According to MACE-MPA-0 (machine-learned potential), HfTaNb2C4 in C2/m (-3% biaxial strain in the (001) plane, other dimensions held) has an E_strain of 57.58 meV/atom and a mean in-plane stress (negative in compression) of -28.55 GPa. At the PBE level, ZrWO2 in P-6 (at 2 GPa) shows a computed energy band gap of 0.00 eV. At the PBEsol level, rutile titanium dioxide in P4_2/mnm (biaxially strained by -1.5% in the (001) plane) (remark: doubtful) shows a conduction-band effective mass of 0.83 m_0. In the lab, unstrained TiO2 (anatase, I41/amd) shows an electron mass of 1 m_e (smallest effective mass, slightly oxygen-deficient). At the r2SCAN level, La2LuAlO6 in C2/m (-1.2% uniaxial strain along [010]) shows a volume of 12.7 Å^3/atom. At the HSE06@PBE level, InAlO3 in P6_3/mmc shows a computed energy band gap of 3.74 eV. At the LDA level, ordered Sn0.25Si0.25Ge0.5 in P-4m2 (remark: doubtful: the gap is so narrow that the bands may be crossed or inverted) shows a computed minimum direct energy gap of 0.069 eV. According to PBEsol, MnGaSe2I in P2/m (keeping the MnGaSe2Br lattice) has an average nearest-neighbor distance ⟨dNN⟩ of 2.540 Å and an average nearest-neighbor distance at the 4-coordinate I site of 2.744 Å. At the r2SCAN level, NbN in Fm-3m (at 8 GPa) (remark: without LO-TO splitting) shows a highest optical phonon frequency at Γ of 414 cm⁻¹. According to r2SCAN, GeSi3O8 in Fmm2 has an a-axis length of 5.317 Å, a b of 12.73 Å, a lattice parameter c of 12.99 Å, a density of 2.152 g cm⁻³ and an average nearest-neighbor distance ⟨dNN⟩ of 1.613 Å. According to PBEsol, trirutile magnesium tantalate (uniaxial [001] strain of +1.6%, laterally clamped) (remark: doubtful: the k-points may have missed a band edge, or a crossing of bands) has a conduction-band effective mass of 1.34 m_0. At the PBEsol level, Mn3O4 in Fd-3m (at 8 GPa) (remark: doubtful) shows a N(E) within ~0.4 eV of EF of 0.640 states/eV per atom, a spin polarisation near the Fermi level of 45.86 % and a largest on-site spin moment of 3.979 μB. Experimentally, Mn3O4 (hausmannite, I41/amd) at ambient pressure has an ordered moment of 3.64 μB (for Mn, 4.7 K, octahedral B site). At the PET-OMat-S (machine-learned potential) level, spinel cobalt orthosilicate (at 12 GPa) shows a volume of 9.3 Å^3/atom. In the lab, Co2SiO4 (Pnma) at ambient pressure shows a volume of 10.57 Å³/atom (diffraction). According to LAK, a two-dimensional crystal of ordered Sc2Te1.5Se1.5 has an electron affinity χ of 4.68 eV. At the PBEsol level, NaAgH2O2 in Pma2 (biaxially strained by +1.2% in the (010) plane) shows an a-axis length of 6.313 Å, a b of 6.608 Å, a lattice parameter c of 2.972 Å, a density of 4.417 g cm⁻³, an average nearest-neighbor distance ⟨dNN⟩ of 1.404 Å and a smallest first-neighbour distance of oxygen of 0.984 Å. According to PBE+D3, a two-dimensional crystal of GeC (germanium carbide) (uniaxial strain of +0.8% parallel to the shortest primitive vector) has an E_strain of 1.297 meV/atom and a uniaxial stress as force per unit width (positive for tension) of 1.139 N/m. At the r2SCAN level, W2CrO9 in P4/mmm (keeping the W2MoO9 lattice) shows an average nearest-neighbor distance ⟨dNN⟩ of 1.896 Å and an average nearest-neighbor distance at the 6-coordinate Cr site of 1.893 Å. At the HSE06 level, a two-dimensional crystal of ordered Sn0.5Ge0.5Se (under an in-plane biaxial strain of +1.2%) (remark: doubtful: the k-points may have missed a band edge, or a crossing of bands) shows an ionization energy of 5.25 eV. At the HSE06@PBE level, a two-dimensional crystal of SnSSe (under an in-plane biaxial strain of +1.5%) (remark: doubtful) shows an electron affinity χ of 4.99 eV. At the rev-vdW-DF2 level, PtOS in P3m1 shows a computed energy band gap of 0.60 eV. According to rev-vdW-DF2, B3P2As in Imm2 (remark: without LO-TO splitting) has a highest optical phonon frequency at Γ of 791 cm⁻¹. According to MACE-MPA-0 (machine-learned potential), Ba2CrReO6 in Fm-3m (remark: without LO-TO splitting) has a highest optical phonon frequency at Γ of 606 cm⁻¹. According to SevenNet-0 (machine-learned potential), Hg3SSeTe in P3m1 has a formation energy from the elements of -0.16 eV atom⁻¹. According to PBE, ordered Sc0.8In0.2N in I4/mmm (biaxially strained by +0.75% in the (001) plane) has an E_strain of 1.450 meV/atom and a mean in-plane stress (negative in compression) of 2.754 GPa. According to PBEsol, MnFeCo2 in Imm2 has a net magnetic moment μ of 2.16 μB/atom.